Calculated properties

compound	space group	system	functional	remark	result	measured
BaSrCu4O4	I-4m2	-	PBE+U	-	harmonic average of the effective mass of holes over crystal directions 2.815 m_e	-
3R-molybdenum disulphide	-	-	PBE+D3(BJ)	-	harmonic average of the effective mass of holes over crystal directions 0.687 m_e	MoS2 (2H, P63/mmc): hole mass 0.8 m_e (in the basal plane, 20 K, ARPES)
NbSeSBr₂	Cm, No. 8	-	SCAN	-	harmonic average of the effective mass of holes over crystal directions 1.636 m_e	-
trigonal Si<sub>3</sub>GeO<sub>8</sub>	P3	-	PBE	-	harmonic average of the effective mass of holes over crystal directions 1.942 m_e	-
monoclinic HgCd<sub>5</sub>S<sub>3</sub>Te<sub>3</sub>	Pm	-	mBJ	-	harmonic average of the effective mass of holes over crystal directions 0.367 m_e	-
Mg3Cd3Zn6Se8S4	Cm	-	PBEsol	-	harmonic average of the effective mass of holes over crystal directions 0.381 m_e; formation energy referenced to the P3m1 phases of MgCdZn<sub>2</sub>S<sub>4</sub> and MgCdZn<sub>2</sub>Se<sub>4</sub> 2.604 meV atom⁻¹	-
rhombohedral GaAlLa<sub>2</sub>O<sub>6</sub>	R-3	-	r2SCAN	doubtful	harmonic average of the effective mass of holes over crystal directions 1.633 m_e	-
trigonal Ga<sub>2</sub>FeF<sub>9</sub>	P-3m1	-	PBE	doubtful	harmonic average of the effective mass of holes over crystal directions 1.498 m_e	-
monoclinic magnesium metasilicate (MgSiO<sub>3</sub>)	C2/m	-	PBE	-	harmonic average of the effective mass of holes over crystal directions 2.775 m_e; Voigt–Reuss–Hill shear modulus 77.29 GPa; VRH-averaged elastic modulus E 189.7 GPa; Poisson's ratio (Voigt–Reuss–Hill average) 0.227; aggregate compressional wave velocity V<sub>P</sub> 8.253 km/s	MgSiO3 (Pbca): Poisson's ratio 0.215 (295 K, Voigt-Reuss-Hill average of measured elastic constants); MgSiO3 (perovskite (GdFeO3 type), Pnma): shear modulus 184.2 GPa (Hill average); MgSiO3 (perovskite, Pnma): longitudinal speed of sound 10.7 km/s (300 K); MgSiO3 (phase not stated): Young's modulus 90 GPa (ceramic)
rhombohedral cadmium chloride (CdCl<sub>2</sub>)	R-3m	-	SCAN	doubtful	harmonic average of the effective mass of holes over crystal directions 1.297 m_e	-
tetragonal ZrHfSiGeO<sub>8</sub>	I-4m2	-	PBEsol	-	harmonic average of the effective mass of holes over crystal directions 2.671 m_e; formation energy referenced to the I-4m2 phases of HfZrSi<sub>2</sub>O<sub>8</sub> and HfZrGe<sub>2</sub>O<sub>8</sub> 6.332 meV atom⁻¹	-
3R-MoSe2	R3m	-	r2SCAN	-	harmonic average of the effective mass of holes over crystal directions 0.829 m_e	MoSe2 (phase not stated): hole mass 0.67 m_e (monolayer, spin-resolved, lighter of two spin-split valence bands)
monoclinic AlIn<sub>2</sub>PAs<sub>2</sub>	Cm	-	LAK	doubtful: the result may owe much to the strain of another method's geometry	harmonic average of the effective mass of holes over crystal directions 0.238 m_e	-
SrCaAu4O8	I-4	-	revPBE	doubtful	harmonic average of the effective mass of holes over crystal directions 3.889 m_e	-
tetragonal LiO<sub>4</sub>I	I4<sub>1</sub>/a	atomically thin sheet, 5 monolayers	PBE+D3(BJ)	doubtful	harmonic average of the effective mass of holes over crystal directions 3.490 m_e	-
PbZr2SnO8	Cmm2	-	PBE	-	harmonic average of the effective mass of holes over crystal directions 1.813 m_e	-